DFT results

PET-OMat-S (machine-learned potential) predicts that In₄N₂PAs (Cm, monoclinic) has a formation energy per atom of 0.10 eV/atom.
CHGNet 0.3.0 (machine-learned potential) gives SrNiSi (P4/nmm, tetragonal) (ε_biax = +1% in the (001) plane, all other strains zero) (remark: doubtful: it relaxed to a cell whose proportions differ from the given one's by over 8%) a frequency of the lowest Γ-point optical mode (negative values denote imaginary frequencies) of -108.3 cm-1.
vdW-DF2 predicts that V2TiReS8 (Pmm2) has an average volume per atom of 19.8 Å³ per atom.
DFT (LDA) predicts that BGa2As2Sb (P3m1) has an electron effective mass m* of 0.12 m0.
DFT-PBEsol predicts that In₃AlP₂As₂ (P3m1, trigonal) ([11̄00] axis strained uniaxially by -1.5%) (remark: without LO-TO splitting) has a highest optical phonon frequency at Γ of 368 cm-1.
r2SCAN+D3(BJ) gives YClIBr (C2, monoclinic) an electron effective mass m* of 1.42 m0.
HSE06+D3(BJ) predicts that NbV3O10 (Pm) has an electron effective mass m* of 2.87 m0.
DFT (LDA) predicts that CaMgZnAl (F4̄3m, cubic) (at p = 3 GPa) has an electronic density of states near the Fermi level (within about 0.2 eV) of 0.288 states/eV per atom and a mean Fermi speed of 9.272 10⁵ m/s.
HISS+SOC predicts that NaAlHf₂O₆ (R3, rhombohedral) has a computed energy band gap of 7.70 eV.
PET-MAD-S 1.6 (machine-learned potential) predicts that Cs₃NaAu₂AsP (Pm, monoclinic) has a B0 of 16 GPa.
DFT-PBEsol predicts that Mg₄ZnO₅ (R3̄m, rhombohedral) has a harmonic average of the effective mass of holes over crystal directions of 1.177 m0, a shear modulus (VRH average) of 106.3 GPa, an E_Hill of 262.0 GPa, an elastic stiffness constant C11 of 323.2 GPa and an elastic stiffness constant C12 of 88.22 GPa.
SevenNet-0 (machine-learned potential) predicts that Ge₂SO₃ (P2₁, monoclinic) has a B0 of 22 GPa.
rev-vdW-DF2 predicts that LaAg₃Al (Cm, monoclinic) has an electronic density of states near the Fermi level (within about 0.2 eV) of 0.490 states/eV per atom.
DFT-PBEsol gives Ni4Mg2In5Sn (P-42m) a B0 of 85 GPa.
HSEsol predicts that LaYGa₂Ge₂ (P3̄m1, trigonal) has an electronic density of states near the Fermi level (within about 0.2 eV) of 0.183 states/eV per atom.
DFT-HSE06 predicts that IrPt₃ (Pm3̄m, cubic) has a computed energy band gap of 0.00 eV.
PET-OMat-S (machine-learned potential) gives GeSi₂ (P3̄m1, trigonal) (at p = 1.5 GPa) an average volume per atom of 21.0 Å³ per atom.
AM05 gives Zr₂Ti₂GeSi (P4mm, tetragonal) ((001) plane strained biaxially by -1%) an electronic density of states near the Fermi level (within about 0.2 eV) of 0.832 states/eV per atom, an E(ε) − E(0) of 3.076 meV/atom and a direction-averaged in-plane stress σip (positive for tension) of -2.929 GPa.
DFT-PBEsol gives BaZn₂As₂ (P4/mmm, tetragonal) an average volume per atom of 21.5 Å³ per atom. As measured, BaZn2As2 (Pnma) has a volume of 23.19 Å³/atom (diffraction).
DFT-HSE06 gives W4Mo3 (R3m) a computed energy band gap of 0.00 eV.
DFT-PBEsol gives Pb₄SnTe₅ (R3̄m, rhombohedral) a formation energy per atom of -0.36 eV/atom.
LMBJ gives MgCdPb₂P₄ (I4̄, tetragonal) an electron effective mass m* of 0.08 m0.
DFT-PBEsol gives AgGeP (R3m, rhombohedral) an elastic stiffness constant C13 of 27.60 GPa, an elastic stiffness constant C33 of 261.2 GPa, an elastic stiffness constant C44 of 7.91 GPa and a Poisson's ratio from the Hill-averaged bulk and shear moduli of 0.319.
DFT-PBEsol gives ZrPd₂In (P6₃/mmc, hexagonal) a B0 of 152 GPa.
HSE12s predicts that CuIn₃As₂S₂ (P4̄m2, tetragonal) has an elastic stiffness constant C33 of 78.88 GPa, an elastic stiffness constant C44 of 37.62 GPa, a Poisson's ratio from the Hill-averaged bulk and shear moduli of 0.301, an aggregate compressional wave velocity VP of 4.394 km s⁻¹, a S-wave velocity of the polycrystalline material of 2.345 km s⁻¹ and a Debye temperature (elastic) of 267.1 K.
DFT-HSE06 gives CsRb₂MnO₄ (I4̄, tetragonal) (cell parameters taken from CsRb₂ReO₄) a largest atomic spin magnetic moment of 1.657 μ_B.
DFT-r2SCAN gives Pd2Si (P4/nmm) a length of lattice vector a of 3.756 Å, a lattice constant c of 6.208 Å, a volumetric mass density of 9.138 g/cm^3, a mean nearest-neighbor separation of 2.355 Å and an average distance d_avg from Si to the 9 nearest atoms of 2.572 Å. In experiments on Pd2Si (P-62m), the density is 9.59 g/cm³.
DFT-r2SCAN gives PdTe5 (P2/m) an average volume per atom of 29.6 Å³ per atom.
vdW-DF2 gives Ga₂TeSe (P6̄m2, hexagonal) (+2.4% strain along [112̄0], no Poisson relaxation) an E(ε) − E(0) of 3.028 meV/atom and a tension-positive uniaxial stress of 1.327 GPa.
PET-OMAD-S (machine-learned potential) predicts that TiSi₄C₅ (I4̄, tetragonal) has an elastic stiffness constant C44 of 133.3 GPa, a Poisson's ratio from the Hill-averaged bulk and shear moduli of 0.271, an aggregate compressional wave velocity VP of 10.09 km s⁻¹, a S-wave velocity of the polycrystalline material of 5.654 km s⁻¹ and a Debye temperature (elastic) of 844.8 K.
DD-r2SCANH predicts that Be₂Ge₂P₃Bi (C2, monoclinic) has a computed Eg (direct) of 1.228 eV.
r2SCAN+rVV10 predicts that NaRuF₆ (R3̄, rhombohedral) ((0001) plane strained biaxially by +1%) has a largest atomic spin magnetic moment of 2.188 μ_B.